First-principles data

compound & symmetry & case & theory & calculated band gap [eV] & observed \\
\hline
HfSSe & - & 2D sheet & HSE06@PBE & 1.53 & - \\
In2GaAlO6 & R3 & - & HSE06@PBE & 3.54 & - \\
Si & Ia-3 & - & GGA-PBE & 0.00 & band gap 0.03 eV (BC8, direct) \\
Hf2ZrNbO8 & Amm2 & +3% [001]/[010] shear strain & DFT-LDA & 0.00 & - \\
ZrCl4 & P2/c & - & HSE & 4.79 & - \\
Zr2Ni2In & P4/mbm & - & WC & 0.00 & - \\
InGaS3 & Cm & +0.75% isotropic strain within the (010) plane & DFT-LDA & 0.86 & unstrained InGaS3 (P61): band gap 2.73 eV (imaging spectroscopic ellipsometry) \\
LaSc2S4I & P4/mmm & - & HSE03 & 1.33 & - \\
Sr2Y2CP2 & P-6m2 & uniaxial [1-100] strain of -1.5% & r²SCAN & 0.00 & - \\
alpha-Al2O3 & R-3c & - & HSE06@PBE & 7.98 & band gap 8.8 eV (α, direct) \\
orthorhombic SiSe2 & Ibam & - & GW (G0W0@PBE) & 2.86 & SiSe2 (phase not stated): band gap 2.4 eV \\
MgSnO2 & P4mm & - & HSE06@PBE & 2.25 & - \\